Calculated properties

KLaZr2O6 (Amm2)
functional: MACE-MPA-0 (machine-learned potential)
volume: 15 Å³ per atom

SeMoO6 (P4/mmm), under 7.5 GPa
functional: r2SCAN meta-GGA
volume: 12 Å³ per atom

Hf2PbCaO6 (Pmm2)
functional: DFT (PBEsol)
volume: 14 Å³ per atom

orthorhombic BaBr2 (Pnma)
functional: DFT (PBEsol)
volume: 33 Å³ per atom
measured: volume = 33.90 Å³/atom (diffraction)

LiInO (P4_222), under 8 GPa
functional: DFT (PBE)
volume: 15 Å³ per atom

Sc2GaN3 (C2/c)
functional: DFT (PBE)
volume: 11 Å³ per atom

MoN (I4/mmm)
functional: PBE+D3(BJ)
volume: 11 Å³ per atom
measured: MoN (P63mc): volume = 10.01 Å³/atom (diffraction)

ordered AlP0.75Sb0.25 (R3m)
functional: PET-MAD-S 1.6+D3(BJ) (machine-learned potential)
volume: 22 Å³ per atom

ordered Cd0.5Zn0.5O (P3m1)
functional: r2SCAN meta-GGA
volume: 14 Å³ per atom

SnAl2PbO6 (Imm2)
functional: DFT (PBE)
volume: 11 Å³ per atom

ordered In0.5Ga0.5Te (P-3m1)
functional: DFT-LDA
volume: 32 Å³ per atom

monoclinic ZrO2 (P21/c), -2% biaxial strain in the (001) plane
functional: rigid-ion Morse (force field)
volume: 12 Å³ per atom
measured: unstrained ZrO2 (P21/c): volume = 11.73 Å³/atom (298 K, diffraction)

SnSi2 (Imm2)
functional: DFT (PBE)
volume: 25 Å³ per atom

NiRu6Mo3 (P3m1)
functional: DFT (PBEsol)
volume: 14 Å³ per atom

3R-WS2
functional: DFT-LDA
volume: 17 Å³ per atom
measured: volume = 17.74 Å³/atom (diffraction)

A15 HgTi3
functional: DFT (PBE)
volume: 18 Å³ per atom
measured: volume = 17.44 Å³/atom (diffraction)

gamma′-Ni4N, +1% isotropic strain within the (110) plane
functional: MACE-MPA-0 (machine-learned potential)
volume: 10 Å³ per atom

GeSi5 (P3m1)
functional: Tersoff (force field)
volume: 20 Å³ per atom

Mg3Se2Te (P3m1), +0.75% isotropic strain within the (0001) plane
functional: DFT (PBEsol)
volume: 29 Å³ per atom

ordered Mg0.25Zn0.75O (Cc)
functional: PET-OMat-S (machine-learned potential)
volume: 12 Å³ per atom

Co3Ti3GeSi2 (P-6), -1.2% [1-100] uniaxial strain
functional: PET-OMat-S (machine-learned potential)
volume: 13 Å³ per atom

Ba2ZrTiO6 (Fm-3m)
functional: WC
volume: 14 Å³ per atom

Li2CdSiO4 (C2221), +1% uniaxial strain along [001]
functional: DFT (PBE)
volume: 12 Å³ per atom
measured: unstrained Li2CdSiO4 (Pnma): volume = 11.11 Å³/atom (diffraction)

Sb2AlAs3 (P3m1)
functional: SevenNet-l3i5 (machine-learned potential)
volume: 32 Å³ per atom

Sn7Si5 (P3m1), -3% isotropic strain within the (0001) plane
functional: LAK
volume: 28 Å³ per atom

Ni3NdC (Pm-3m), under 4.5 GPa
functional: SevenNet-l3i5 (machine-learned potential)
volume: 12 Å³ per atom

ordered Mg0.25Cd0.5Zn0.25Te (Cm)
functional: MACE-MPA-0+D3(BJ) (machine-learned potential)
volume: 33 Å³ per atom

BiTeCl (P6_3mc)
functional: r2SCAN+rVV10
volume: 33 Å³ per atom

Sn4CuAu3 (P2/m), -1% [001] uniaxial strain
functional: PET-MAD-S 1.6 (machine-learned potential)
volume: 22 Å³ per atom

face-centered cubic Ag
functional: DFT (PBE)
volume: 18 Å³ per atom
measured: volume = 17.05 Å³/atom (293 K, diffraction)

MnCaSe3 (I4/m)
functional: DFT (PBE)
remark: not the ground state
volume: 22 Å³ per atom

PdPtRb4C4 (P-3m1), +1.5% isotropic strain within the (0001) plane
functional: PET-MAD-S 1.6 (machine-learned potential)
volume: 27 Å³ per atom